Simulation summary

Task: estimate the r²SCAN result for Ta4C3N (Pm-3m, #221).
Answer: bulk modulus 344 GPa

Task: estimate the PET-MAD-S 1.6 (machine-learned potential) result for SrRa2P2O8 (R-3m, #166).
Answer: bulk modulus 70 GPa

Experimentally, ScN (Fm-3m) has a bulk modulus of 221 GPa (powder, synchrotron XRD in a diamond anvil cell to 53.9 GPa).
Task: estimate the PET-OMat-S (machine-learned potential) result for scandium nitride (ScN) (P63mc, #186) (in the InN lattice).
Answer: bulk modulus 97 GPa

Experimentally, HfS2 (P-3m1) has a bulk modulus of 31.9 GPa.
Task: estimate the optB88-vdW result for CdI2-type hafnium disulfide.
Answer: bulk modulus 40 GPa

Q: What does TPSS give for YMgKN2 (P-4m2, #115)?
A: The bulk modulus is 38 GPa.

Task: estimate the PET-OMat-S (machine-learned potential) result for Ir3Nb2Li3B (R3m, #160).
Answer: bulk modulus 175 GPa

As measured, Co (Fm-3m) has a bulk modulus of 187 GPa (fcc).
Q: What does GGA-PBEsol give for Co (Fm-3m)?
A: The bulk modulus is 241 GPa.

Task: estimate the MACE-MPA-0 (machine-learned potential) result for SnIn2CdO6 (P-6m2, #187).
Answer: bulk modulus 93 GPa

Task: estimate the PET-OMat-S (machine-learned potential) result for Ru3Mo2NiCu2 (C222).
Answer: bulk modulus 234 GPa

Task: estimate the DFT-LDA result for CsO3Cl (R3m, #160) (in the RbO3Cl lattice).
Answer: bulk modulus 50 GPa

Task: estimate the PET-OMAD-S (machine-learned potential) result for Al3Ga2Sc2N7 (Cm, #8).
Answer: bulk modulus 216 GPa

Q: What does SevenNet-0 (machine-learned potential) give for Al2RhNi (P4/mmm, #123)?
A: The bulk modulus is 178 GPa.

Q: What does PET-OMat-S (machine-learned potential) give for tantalum tetratelluride (TaTe4) (P4/mcc, #124)?
A: The bulk modulus is 31 GPa.

Task: estimate the PET-OMat-S+D3(BJ) (machine-learned potential) result for ordered Cs0.5Na0.5PbBr3 (P4/mmm, #123).
Answer: bulk modulus 19 GPa

Q: What does PET-OMat-S (machine-learned potential) give for ordered Ta0.2Nb0.8C (P-6m2, #187)?
A: The bulk modulus is 269 GPa.

Q: What does PET-OMat-S (machine-learned potential) give for Heusler Co2FeSn (Fm-3m)?
A: The bulk modulus is 155 GPa.

Task: estimate the GGA-PBE result for VCoSi (F-43m).
Answer: bulk modulus 192 GPa

When Rb2TeBr6 (Fm-3m) is measured, the bulk modulus is 15.2 GPa (by x-ray diffraction under pressure, on a powder).
Task: estimate the MACE-MPA-0 (machine-learned potential) result for vacancy-ordered double perovskite rubidium hexabromotellurate (Fm-3m, #225).
Answer: bulk modulus 9 GPa

In the lab, Pt (Fm-3m) shows a bulk modulus of 278.3 GPa (300 K).
Q: What does EAM (force field) give for Pt (Fm-3m)?
A: The bulk modulus is 281 GPa.

Task: estimate the GGA-PBE result for ordered PtGe0.5Si0.5 (P4/mmm, #123).
Answer: bulk modulus 163 GPa

In experiments on CdO (Fm-3m), the bulk modulus is 140 GPa.
Task: estimate the DFT-LDA result for rock-salt cadmium oxide.
Answer: bulk modulus 167 GPa

Q: What does GGA-PBEsol give for AlCuAu2 (I-4m2, #119)?
A: The bulk modulus is 161 GPa.

Task: estimate the DFT-LDA result for rock-salt vanadium carbide.
Answer: bulk modulus 350 GPa

Q: What does MACE-MPA-0 (machine-learned potential) give for MgSiTa2O8 (P2, #3)?
A: The bulk modulus is 186 GPa.

Task: estimate the Stillinger-Weber (force field) result for ordered ZnSe0.25Te0.75 (Pm, #6).
Answer: bulk modulus 65 GPa

Q: What does MACE-MPA-0 (machine-learned potential) give for NiFeMn (Fmm2, #42)?
A: The bulk modulus is 112 GPa.

Q: What does GGA-PBEsol give for thorium diantimonide (ThSb2) (P4/nmm, #129)?
A: The bulk modulus is 81 GPa.

Q: What does PET-OMat-S (machine-learned potential) give for NbSiAs (P4/nmm, #129)?
A: The bulk modulus is 153 GPa.

Task: estimate the MACE-MPA-0 (machine-learned potential) result for RhIr3O8 (P2/m).
Answer: bulk modulus 237 GPa

Task: estimate the MACE-MPA-0 (machine-learned potential) result for Cr3NbN4 (P4/mmm).
Answer: bulk modulus 170 GPa

Task: estimate the MACE-MPA-0 (machine-learned potential) result for NiPtFe6 (P-6m2, #187).
Answer: bulk modulus 140 GPa

Task: estimate the PET-OMat-S (machine-learned potential) result for ScInAl2N4 (Aem2).
Answer: bulk modulus 154 GPa